Within DFT-r2SCAN, ZrS [P4/nmm] (+1.5% biaxial strain in the (110) plane) is found to have an a of 3.617 Å, a unit-cell parameter c of 5.644 Å, a density ρ of 5.546 g/cm3, an avg. NN distance rNN of 2.613 Å, a shortest center-to-vertex distance in the S coordination polyhedron of 2.613 Å and a d_max from S to its first coordination shell of 2.942 Å. Experiment gives unstrained ZrS (tetragonal, P4/nmm) a = 3.55, c = 6.31 Å.
TiV5 [Cmmm] was studied in WC, where its N(E) within ~0.2 eV of EF equals 1.739 states/eV per atom.
Within DFT-r2SCAN, Ga4AlPN6 [R3] is found to have a c13 of 89.71 GPa, a c33 of 399.4 GPa, a c44 of 15.59 GPa and a νH of 0.375.
Within DFT-HSE06, YPtSn [F-43m] is found to have a lowest zone-center optical phonon frequency (negative if imaginary) of 100.4 cm-1.
CaV2O6 [P-31m] was studied in CHGNet 0.3.0 (machine-learned potential) (remark: without LO-TO splitting), where its top zone-centre optical mode equals 625 cm-1. As measured, CaV2O6 (C2/m) has a highest zone-centre phonon of 958 cm⁻¹ (powder, Raman spectroscopy).
Within r2SCAN+rVV10, CoCu6Al7 [P2/m] (-0.75% (001) biaxial strain) is found to have a computed bandgap energy of 0.0 eV.
Rh3ReAs4 [Pm] (+1% (001) biaxial strain) was studied in vdW-DF-C09, where its N(E) within ~0.2 eV of EF equals 0.563 states/eV per atom.
Within r2SCAN+D4, C2F3N [Cmc2_1] (3 GPa) (remark: doubtful) is found to have a harmonic mean of the directional hole effective masses of 8.972 mₑ.
Within r2SCAN+D3(BJ), HfTe2 [P6_3mc] (+1.6% (0001) biaxial strain) is found to have a ΔE vs. the undeformed cell of 4.059 meV atom⁻¹ and a mean in-plane stress σ∥ (positive = tensile) of 1.385 GPa.
Within DFT (LDA), HfTa3Si2Ge2 [Pm] is found to have a N(E) within ~0.2 eV of EF of 0.549 states/eV per atom.
Within WC, ZnGaAsS [R3m] (-0.8% (0001) biaxial strain) is found to have a computed bandgap energy of 0.8 eV.
Within optB88-vdW, NbW3S7Se [P3m1] (-0.75% (0001) biaxial strain) is found to have a computed bandgap energy of 0.0 eV.